Simulation summary

With DFT (PBEsol), we obtain for TiNb₂Mo₃ [Amm2, #38] a compression modulus of 212 GPa.

Calculations on Y₂Cu₃Al [Cm, #8] with HSE06 hybrid DFT yield a computed band gap E_g of 0.00 eV.

With r2SCAN meta-GGA, we obtain for Nb₂PtAu [I4/mmm, #139] a ΔE_f of -0.39 eV per atom.

Calculations on monoclinic AlNbO₄ (+1% isotropic strain within the (001) plane) with DFT (PBEsol) yield a minimum optical phonon frequency ω_min at the Γ point (imaginary modes negative) of 113.7 cm-1, a ⟨ε_∞⟩ of 4.205 and a direction-averaged n(0) of 2.050.

Calculations on Cd₂Hg₂ZnTe₅ [R3m, #160] with PET-OMat-S (machine-learned potential) yield a G_VRH of 14.81 GPa, a Hill Young's modulus E_H of 38.85 GPa, an elastic constant C11 of 56.94 GPa, an elastic constant C12 of 23.73 GPa, an elastic constant C13 of 20.85 GPa and an elastic constant C33 of 64.28 GPa.

Calculations on Rh [R3̄m, #166] with optB88-vdW yield a density of electronic states g(E) within roughly 0.2 eV on either side of the Fermi level of 1.608 states/eV per atom and a Fermi-surface average of v_F of 3.849 10⁵ m/s.

Calculations on Na₄BaAs₂ [R3̄m, #166] with r2SCAN+D4 yield an average volume per atom of 26.8 Å^3/atom.

With DFT (PBEsol), we obtain for MnCr₇ [I4/mmm, #139] (remark: doubtful) an average volume per atom of 11.1 Å^3/atom.

With HSE06 hybrid DFT, we obtain for BaAg₂SnS₄ [I222, #23] (-3.6% [010] uniaxial strain) an a-axis length of 6.927 angstrom, a cell parameter along the b axis of 7.007 angstrom, a unit-cell edge length c of 8.348 angstrom, a mass density of 4.918 g/cm^3, an average nearest-neighbor distance of 2.532 angstrom and a shortest bond length from Sn to its first coordination sphere of 2.393 angstrom. Experimentally, BaAg2SnS4 (I222) has a = 6.885, b = 7.122, c = 8.136 Å (single crystal, single-crystal X-ray diffraction, on the paper's own axes). Experimentally, unstrained BaAg2SnS4 (orthorhombic, I222) has a density of 4.99 g/cm³ (single crystal, X-ray density).

Calculations on FeIr₃ [P4/mmm, #123] (+2.4% isotropic strain within the (110) plane) with DFT (PBEsol) yield a lattice strain Δd/d_0 of the (110) planes of -1.156 %.

With DFT (PBEsol), we obtain for CdHg₂ZnTeS₃ [Cm, #8] a transverse acoustic velocity v_T in polycrystalline form of 1.648 km s⁻¹ and a Debye temperature from elastic wave velocities of 187.2 K.

Calculations on ZrAu₂In [Pmmm, #47] (at the lattice parameters of ZrIr₂In) with DFT (PBEsol) yield a density of electronic states g(E) within roughly 0.2 eV on either side of the Fermi level of 0.541 states/eV per atom, a Fermi-surface average of v_F of 5.568 10⁵ m/s, a ħω_p (directional average) of 5.951 eV and a ⟨ρλ⟩ (orientational average) of 9.413 10⁻¹⁶ Ω m².